Calculated properties

When F4Te (P212121) is calculated with r2SCAN+D4, the crystal density is 4.59 g/cm³ and the energy relative to the most stable decomposition products is -193 meV/atom. Experimentally, it has a density of 4.21 g/cm³.

When Bi3InO16Ta4 (P2) is calculated with r2SCAN meta-GGA, the crystal density is 8.84 g/cm³, the energy relative to the most stable decomposition products is 54 meV/atom and the atomisation energy per atom is 6.03 eV/atom.

When YInO3 (P63cm) is calculated with HSE06 hybrid DFT, the theoretical direct band gap is 3.90 eV and the theoretical Eg^SOC is 3.60 eV. In the lab, it shows a band gap of 3.8 eV (powder, diffuse reflectance edge).

When Bi7O5F11 (C2) is calculated with HSE06 hybrid DFT, the theoretical VBM–CBM gap is 5.31 eV. As measured, Bi7O5F11 (C2) has a band gap of 4.05 eV (UV-vis diffuse reflectance).

We ran r2SCAN meta-GGA on M′-type O4SmTa (remark: 4f levels left out) and found that its theoretical direct band gap is 4.91 eV. Measurements on O4SmTa (C2/c) find an optical gap of 3.68 eV (diffuse reflectance).

We ran r2SCAN meta-GGA on Rb2Mg2S3 (C2/m) and found that its LTC in the direction of easiest heat flow at 300 K from the phonon Boltzmann equation at the r2SCAN level is 2.25 W/mK.

We ran r2SCAN+rVV10 on Mg3MnSe4 (P-43m) and found that its frequency of the lowest Γ-point optical mode is 74 cm-1.

When Ga3Na2Pd4 (Cmce) is calculated with r2SCAN meta-GGA, the E_form is -0.52 eV/atom.

We ran G0W0 from r2SCAN on NV (Fm-3m) (start: r²SCAN) and found that its G0W0 electron lifetime at 2 eV is 2.38 fs, its electron IMFP at 2 eV (G0W0) is 1.3 nm, its G0W0 hole lifetime at 2 eV is 2.9 fs, its hot-hole inelastic mean free path λh at 2 eV from one-shot GW is 2.2 nm and its electron IMFP at 5 eV (G0W0) is 0.2 nm.

When orthorhombic PdS2 is calculated with r2SCAN+rVV10, the theoretical direct band gap is 0.99 eV.

When Ag2CdGeTe4 (I-4) (temperature: 300) is calculated with Boltzmann equation in PBEsol, the mean frequency-normalised phonon broadening at 300 K from Boltzmann transport with the PBEsol functional is 3.85 % and the fraction of lattice thermal conductivity due to wave-like tunneling at 300 K from the Boltzmann transport equation with PBEsol is 6.17 %.

When Nb4O15Ra5 (P-3m1) (temperature: 300, mass of: Ra, mass: 137.3) is calculated with Boltzmann equation in r2SCAN, with Ra's mass set to 137.3, the orientation-averaged phonon thermal conductivity at 300 K from the Boltzmann transport equation using r²SCAN and a modified mass for one element is 1.42 W/mK, the largest principal value of the r2SCAN BTE lattice thermal conductivity tensor at 300 K with the mass of one element artificially altered is 1.55 W/mK, the κ_lat along the lowest-conductivity axis (T = 300 K, BTE, r²SCAN, mass of one atomic species changed) is 1.16 W/mK, the ratio of κph along the most conductive direction to that along the least conductive at 300 K with one element assigned a different mass (Boltzmann transport, r²SCAN meta-GGA) is 1.34, the direction-averaged κL at 300 K without isotope scattering (r2SCAN phonon BTE, modified atomic mass for one element) is 1.42 W/mK and the mean phonon Γ/ω at 300 K (r2SCAN BTE, atomic mass of one species altered) is 5.95 %.

When In3Mg2Y (P4/mmm) is calculated with r2SCAN meta-GGA, the E_form is -0.35 eV/atom.

We ran r2SCAN+DMFT at 600 K with no U on the anions, paramagnetic, at long wavelengths on InNi2O6Sb (R3) and found that its long-wavelength refractive index from DMFT is 2.133.

When ordered Hf0.875Ti0.125O2 (P-1) is calculated with r2SCAN meta-GGA, the phonon MFP at 50% of cumulative κL at 300 K from the Boltzmann transport equation with r2SCAN is 42.7 nm and the four-phonon (4ph) share of scattering among the phonons responsible for heat transport at 300 K from the Peierls–Boltzmann equation in r2SCAN is 5.0 %.

When TeZn (start: HSE06) is calculated with G0W0 from HSE06, the smallest vertical gap relative to the band gap Eg, both from HSE06-based G₀W₀ is 0.00 eV.

When As2NiSr (Cmcm) is calculated with r2SCAN+rVV10, the crystal density is 6.24 g/cm³, the energy relative to the most stable decomposition products is -9 meV/atom, the atomisation energy per atom is 4.07 eV/atom and the N(EF) is 0.32 per eV per atom.

We ran r2SCAN meta-GGA on Ti3Nb2Mo (P21/m) and found that its shear modulus is 46 GPa and its E is 126 GPa.

When ordered CdTe0.5Se0.5 (R3m) is calculated with HSE06+D3, the theoretical direct band gap is 1.11 eV, the theoretical Eg^SOC is 0.83 eV, the crystal density is 5.87 g/cm³ and the energy relative to the most stable decomposition products is 20 meV/atom.

When Te5Y2 (Cmcm) is calculated with r2SCAN+D4, the net magnetization is 0.00 μB per atom.

When BeCdSb4Sn2(114) surface (I-42m) is calculated with r2SCAN+rVV10, the E_surf is 0.68 J m-2.

We ran r2SCAN, from the optical spectrum on ordered YSe0.8S0.2 (I4/mmm) and found that its Drude plasma frequency is 5.17 eV.

When CrO6Ta2 (P21/c) is calculated with r2SCAN+U, the crystal density is 8.10 g/cm³ and the energy relative to the most stable decomposition products is 22 meV/atom.

We ran r2SCAN+rVV10 on F6GeK2 (P63mc) and found that its shear modulus is 18 GPa and its E is 45 GPa.